A (010) slab of RuMnO4 [Cmmm, #65] (12.8 Å film) was studied in DFT (PBE) (remark: doubtful: the run may have ended in a false, metastable or unconverged electronic or spin state), where its density of states within about 0.2 eV of the Fermi level equals 0.567 states/eV per atom and its spin polarisation near the Fermi level equals 17.43 %.
Within DFT (PBEsol), AlB2-type HfB2 [P6/mmm, #191] is found to have a density of states within about 0.2 eV of the Fermi level of 0.096 states/eV per atom.
Ni2AlAs [Pmn21, #31] was studied in DFT (PBEsol), where its density of states within about 0.2 eV of the Fermi level equals 0.317 states/eV per atom.
A (100) slab of tetragonal WSi2 (4.8 Å film) was studied in WC, where its density of states within about 0.2 eV of the Fermi level equals 0.862 states/eV per atom.
Within PW91, a (110) slab of Ta [Im-3m, #229] (7.0 Å film) is found to have a density of states within about 0.2 eV of the Fermi level of 1.363 states/eV per atom.
HfIrSi2 [Pmn21, #31] was studied in DFT (PBE), where its density of states within about 0.2 eV of the Fermi level equals 0.402 states/eV per atom.
The (110) surface of ScGa [Pm-3m] (14.2 Å film) was studied in DFT-LDA, where its density of states within about 0.2 eV of the Fermi level equals 0.704 states/eV per atom.
HfWC [P3m1, #156] was studied in DFT (PBE), where its density of states within about 0.2 eV of the Fermi level equals 0.332 states/eV per atom and its mean Fermi velocity equals 2.244 10⁵ m/s.
Within PBE+D3(BJ), an atomically thin sheet of 3R-TaS2 (3 layers) is found to have a density of states within about 0.2 eV of the Fermi level of 0.735 states/eV per atom.
Within DFT (PBE), CeNi2GaAs [I4mm, #107] (remark: doubtful) is found to have a density of states within about 0.2 eV of the Fermi level of 1.324 states/eV per atom.
The (100) surface of C54 TiGe2 [Fddd] (5.0 Å film) was studied in DFT (PBE), where its density of states within about 0.2 eV of the Fermi level equals 0.727 states/eV per atom.
Within r2SCAN meta-GGA, a (001) slab of PdSi [P213, #198] (7.3 Å film) is found to have a density of states within about 0.2 eV of the Fermi level of 0.301 states/eV per atom.
Within r2SCAN+D4, a slab model of the (111) surface of CaCd3 (about 13 Å thick) (remark: doubtful) is found to have a density of states within about 0.2 eV of the Fermi level of 0.488 states/eV per atom.
In experiments on FeAl (Pm-3m), the ordered moment is 0 μB (for Fe). B2 FeAl was studied in DFT-LDA, where its density of states within about 0.2 eV of the Fermi level equals 1.123 states/eV per atom, its mean Fermi velocity equals 3.172 10⁵ m/s, its spin polarisation near the Fermi level equals -59.35 % and its largest spin moment on one atom equals 0.617 μB.
Within r2SCAN meta-GGA, a (001) slab of CoWP [Pnma, #62] (13.4 Å film) is found to have a density of states within about 0.2 eV of the Fermi level of 0.597 states/eV per atom.
Within RPBE, InAl3 [P63/mmc] (remark: doubtful) is found to have a density of states within about 0.2 eV of the Fermi level of 0.382 states/eV per atom.
Within DFT (PBE), a (11-20) slab of TiWC [P3m1, #156] (6.0 Å film) is found to have a density of states within about 0.2 eV of the Fermi level of 0.895 states/eV per atom.
The (100) surface of Ag2NiSn [P4/nmm] (8.3 Å film) was studied in DFT (PBEsol) (remark: doubtful), where its density of states within about 0.2 eV of the Fermi level equals 0.378 states/eV per atom.
A (11-20) slab of PdAu [P-6m2, #187] (4.2 Å film) was studied in DFT (PBEsol), where its density of states within about 0.2 eV of the Fermi level equals 1.194 states/eV per atom.
Within DFT (PBEsol), a (100) film of CeFeSi (about 8 Å thick (on the ordered crystal's own axes)) (remark: doubtful: the average over energy may be far from the value at the Fermi level itself, and can even change the other way) is found to have a density of states within about 0.2 eV of the Fermi level of 1.258 states/eV per atom.
Within DFT (PBE), Sc5N4P [I4/m, #87] is found to have a density of states within about 0.2 eV of the Fermi level of 0.063 states/eV per atom.
HfZrSe2Te2 [Pm] was studied in DFT (PBE) (remark: doubtful: the k-mesh, or the interpolation on it, may be too coarse), where its density of states within about 0.2 eV of the Fermi level equals 0.220 states/eV per atom.
Within DFT (PBE), a (11-20) slab of Si2CGe [R3m, #160] (5.3 Å film) is found to have a density of states within about 0.2 eV of the Fermi level of 0.481 states/eV per atom.
A (100) slab of AgCu2AuSn2 [I4mm, #107] (8.2 Å film) was studied in DFT (PBEsol), where its density of states within about 0.2 eV of the Fermi level equals 0.373 states/eV per atom.